Calculated properties

With AK13, we obtain for SrAgSCl (P4/nmm, tetragonal) (uniaxial strain ∥ [001]: +1.2%) a mean high-frequency relative permittivity of 4.383 and a directionally averaged long-wavelength refractive index of 2.094. With r²SCAN, we obtain for CuNbO3 (C2/m, monoclinic) (+3% biaxial strain in (100), no Poisson relaxation) (remark: doubtful) a mean high-frequency relative permittivity of 5.586 and a directionally averaged long-wavelength refractive index of 2.364. Calculations on MgAl2Se4 (P-42m) with r2SCAN+D3(BJ)-ATM yield a mean high-frequency relative permittivity of 4.980, a directionally averaged long-wavelength refractive index of 2.232 and a refractive index difference ne − no of -0.075. Calculations on SrMgTi2N4 (P4mm, tetragonal) with PBEsol (remark: doubtful) yield a mean high-frequency relative permittivity of 9.650 and a directionally averaged long-wavelength refractive index of 3.106. Calculations on InGa3Al3N7 (R3m, rhombohedral) with PBEsol (remark: doubtful) yield a mean high-frequency relative permittivity of 5.804, a direction-averaged lattice contribution to the thermal conductivity at 300 K of 66.54 W m-1 K-1, a κL (⊥ c, 300 K) of 86.25 W m-1 K-1, a c-axis lattice thermal conductivity at 300 K of 27.13 W m-1 K-1, a mean κ_lat of the monoisotopic crystal at T = 300 K of 70.63 W m-1 K-1 and a directionally averaged long-wavelength refractive index of 2.409. With r2SCAN+D4, we obtain for AlGa3CO4 (Cc, monoclinic) a mean high-frequency relative permittivity of 3.604 and a directionally averaged long-wavelength refractive index of 1.898. Calculations on RbLiZnTe2 (P3m1, trigonal) with PBEsol (remark: doubtful) yield a mean high-frequency relative permittivity of 6.309 and a directionally averaged long-wavelength refractive index of 2.512. With r²SCAN, we obtain for CsLiPdH2 (I4mm, tetragonal) (remark: doubtful) a mean high-frequency relative permittivity of 8.791 and a directionally averaged long-wavelength refractive index of 2.965. With LDA, we obtain for Na2PdH6 (Fm-3m, cubic) (uniaxial strain ∥ [001]: +3%) a mean high-frequency relative permittivity of 3.615, a directionally averaged long-wavelength refractive index of 1.901 and a refractive index difference ne − no of -0.003. With r²SCAN, we obtain for RbAuH3 (I4/mmm, tetragonal) a mean high-frequency relative permittivity of 4.601, a directionally averaged long-wavelength refractive index of 2.145 and a refractive index difference ne − no of -0.203. With r2SCAN+D3(BJ), we obtain for NaAlPH (P63mc) (at 10 GPa) a mean high-frequency relative permittivity of 5.638, a directionally averaged long-wavelength refractive index of 2.374 and a refractive index difference ne − no of -0.327. With AM05, we obtain for BaSrCa2O4 (P4/mmm, tetragonal) a mean high-frequency relative permittivity of 3.974, a directionally averaged long-wavelength refractive index of 1.994 and a refractive index difference ne − no of 0.001. Calculations on Ga2SSe2 (I41md) with r2SCAN+D4 yield a mean high-frequency relative permittivity of 5.129, a directionally averaged long-wavelength refractive index of 2.265 and a refractive index difference ne − no of -0.044. Calculations on Be4SiC3N8 (C2) with r²SCAN yield a mean high-frequency relative permittivity of 3.639 and a directionally averaged long-wavelength refractive index of 1.908. When BeSe (F-43m) is measured, the electronic permittivity is 6.1. Calculations on zinc-blende BeSe (F-43m) with LDA yield a mean high-frequency relative permittivity of 6.112, a directionally averaged long-wavelength refractive index of 2.472 and a refractive index difference ne − no of 0.000. Calculations on Sr3AsIBr2 (P4/mmm, tetragonal) with r²SCAN yield a mean high-frequency relative permittivity of 4.441 and a directionally averaged long-wavelength refractive index of 2.107. Calculations on Ba2SeTe (R-3m) with PBEsol yield a mean high-frequency relative permittivity of 5.945, a directionally averaged long-wavelength refractive index of 2.438 and a refractive index difference ne − no of -0.009. In experiments on unstrained SiO2 (amorphous), the electronic permittivity is 2.13 (293 K, square of refractive index). Calculations on silicon dioxide (SiO2) (P6_322, hexagonal) ([11-20], [1-100] shear strain component = +1.12%) with r²SCAN (remark: doubtful: the cells may differ in a second way, such as a distortion that only some of them made, so their differences needn't come from the stated change) yield a mean high-frequency relative permittivity of 2.089. With PBEsol, we obtain for Cs2LiAlH6 (P-3m1, trigonal) a mean high-frequency relative permittivity of 3.600, a directionally averaged long-wavelength refractive index of 1.897 and a refractive index difference ne − no of 0.003. Calculations on Al3P2N (I-4m2, tetragonal) with PBEsol (remark: doubtful) yield a mean high-frequency relative permittivity of 8.853, a direction-averaged lattice contribution to the thermal conductivity at 300 K of 29.86 W m-1 K-1, a κL (⊥ c, 300 K) of 34.96 W m-1 K-1, a mean κ_lat of the monoisotopic crystal at T = 300 K of 29.86 W m-1 K-1 and a directionally averaged long-wavelength refractive index of 2.975. With r²SCAN, we obtain for MgGa2Se3Te (P1) a mean high-frequency relative permittivity of 6.297 and a directionally averaged long-wavelength refractive index of 2.509. Calculations on Ba3In2P4 (C2/c, monoclinic) with PBEsol (remark: doubtful) yield a mean high-frequency relative permittivity of 10.09 and a directionally averaged long-wavelength refractive index of 3.177. Calculations on SrCa3O4 (P-43m) with r²SCAN yield a mean high-frequency relative permittivity of 3.117, a directionally averaged long-wavelength refractive index of 1.766 and a refractive index difference ne − no of 0.000. With PBEsol, we obtain for Sc2SSeH2 (P-3m1) (remark: doubtful) a mean high-frequency relative permittivity of 12.04 and a directionally averaged long-wavelength refractive index of 3.470.